DFT results

When In$_{2}$CdF$_{4}$ (I4/mmm, tetragonal) (ε$_{biax}$ = +3.6% in the (001) plane) is calculated with PBEsol0, the computed smallest direct gap is 2.456 eV.

When ThSe$_{2}$Cl$_{2}$ (C2/m, monoclinic) (+3% (001) biaxial strain, out-of-plane dimension fixed) is calculated with r²SCAN+D3(BJ), the mean distance to the nearest neighbour is 2.632 Å, the shortest distance from Cl to its first shell of neighbours is 2.811 Å and the longest distance from Cl to its first shell of neighbours is 2.856 Å.

We ran PET-OMAD-S (machine-learned potential) on Pb$_{3}$CdS$_{2}$Se$_{2}$ (R3m, rhombohedral) (-4.5% strain along the [11-20] axis, no transverse cell relaxation) and found that its energy relative to the unstrained cell is 14.16 meV/atom and its uniaxial stress, positive in tension is -4.229 GPa.

We ran rev-vdW-DF2 on Y2BiO2 (I4/mmm) (+2.4% biaxial strain in the (100) plane) and found that its volume is 20.9 Å³/atom.

When NiSiO3 (R3c) is calculated with DFT (PBEsol), the hole mass (harmonic mean over directions) is 2.838 m_e, the shear modulus (Hill average) is 146.1 GPa, the Young's modulus (Hill average) is 367.6 GPa, the elastic constant C11 is 476.2 GPa, the elastic constant C12 is 173.8 GPa and the elastic constant C13 is 143.6 GPa.

When PbWF$_{6}$ (P312, trigonal) is calculated with DFT (r2SCAN), the energy of formation is -2.43 eV/atom.

When TiMo3S6Te2 (P3m1) (on the lattice of ZrMo3S6Te2) is calculated with r²SCAN+D3(BJ), the net moment is 0.01 μB/atom.

We ran DFT (PBEsol) on V$_{2}$AgPd$_{5}$ (I4/mmm, tetragonal) (remark: not the ground state) and found that its volume is 14.4 Å³/atom.

When DyY2Si6 (R-3m) is calculated with PET-OMat-S (machine-learned potential), the elastic constant C44 is 42.00 GPa and the Poisson's ratio (Hill average) is 0.418.

We ran DFT (r2SCAN) on sodium tetraselenophosphate (Pmn2$_{1}$, orthorhombic) (in the Ag$_{3}$PSe$_{4}$ lattice) and found that its computed band gap is 1.79 eV.

When La$_{3}$YIn$_{4}$S$_{12}$ (Pm, monoclinic) is calculated with rSCAN (remark: doubtful: it includes the strain energy of another functional's geometry), the energy of formation is -1.61 eV/atom.

We ran SevenNet-l3i5 (machine-learned potential) on Zr6AuGa (Pm-3) and found that its volume is 21.2 Å³/atom.

We ran DSH on MgCdZn3Se5 (R3m) and found that its computed band gap is 2.57 eV.

We ran SevenNet-l3i5 (machine-learned potential) on Ag$_{2}$CuGeS$_{4}$ (I-4, tetragonal) and found that its elastic constant C44 is 17.48 GPa, its Poisson's ratio (Hill average) is 0.401, its longitudinal speed of sound in a polycrystal is 4.054 km/s, its transverse speed of sound in a polycrystal is 1.646 km/s and its elastic Debye temperature is 199.7 K.

We ran PET-OMat-S (machine-learned potential) on YScAl$_{4}$ (F-43m, cubic) and found that its lowest optical phonon at the zone centre (negative if imaginary) is 168.2 cm⁻¹.

We ran DFT (PBEsol) on RuPt (P4/nmm, tetragonal) and found that its lowest optical phonon at the zone centre (negative if imaginary) is 94.89 cm⁻¹, its resistivity from phonons at 300 K (in the basal plane) is 7.332 μΩ cm, its resistivity from phonons at 300 K (along c) is 13.94 μΩ cm, its electron-phonon coupling constant λ is 0.438 and its electrons' mean free path at 300 K is 7.723 nm.

We ran DFT (r2SCAN) on Ti3Cu4 (I4/mmm) (-0.5% uniaxial strain along [001]) and found that its net moment is 0.06 μB/atom.

We ran vdW-DF2 on K$_{2}$SeCl$_{4}$ (I4/mmm, tetragonal) (in the K$_{2}$TeCl$_{4}$ lattice) and found that its computed band gap is 1.77 eV.

We ran DFT (r2SCAN) on α-quartz germania ([1-100] axis strained uniaxially by -0.8%) and found that its lowest optical phonon at the zone centre (negative if imaginary) is 121.3 cm⁻¹, its mean electronic relative permittivity is 2.957 and its long-wavelength refractive index (mean over directions) is 1.720. Measurements on unstrained GeO2 (P42/mnm) find an electronic permittivity of 4.4 (along c). Measurements on unstrained GeO2 (crystalline, 4-coordinated Ge, P3121) find a refractive index of 1.708 (at 589 nm, mean over crystal directions if anisotropic).

We ran DFT (PBEsol) on La3ScO (Pm-3m) and found that its density of states within about 0.2 eV of the Fermi level is 0.895 states/eV per atom, its shear modulus (Hill average) is 33.50 GPa, its Young's modulus (Hill average) is 85.12 GPa, its elastic constant C11 is 100.8 GPa, its elastic constant C12 is 42.29 GPa and its elastic constant C44 is 36.65 GPa.

We ran hybrid DFT (HSE06) on BeZnSn$_{2}$N$_{4}$ (I-4, tetragonal) (in the BeZnGe$_{2}$N$_{4}$ lattice) and found that its computed band gap is 2.26 eV.

We ran DD-r²SCANH on CdHfF$_{6}$ (Fm-3m, cubic) (in the ZnHfF$_{6}$ lattice) and found that its computed smallest direct gap is 12.45 eV.

When P$_{2}$OS$_{2}$ (Cmc2$_{1}$, orthorhombic) is calculated with DFT (r2SCAN) (remark: doubtful: it includes the strain energy of another functional's geometry), the energy of formation is -0.47 eV/atom.

We ran DFT (r2SCAN) on Ruddlesden-Popper strontium orthotitanate (+1.2% shear, axes [110] and [001]) and found that its static permittivity is 59.2. Measurements on unstrained Sr2TiO4 (I4/mmm) find a static permittivity of 50.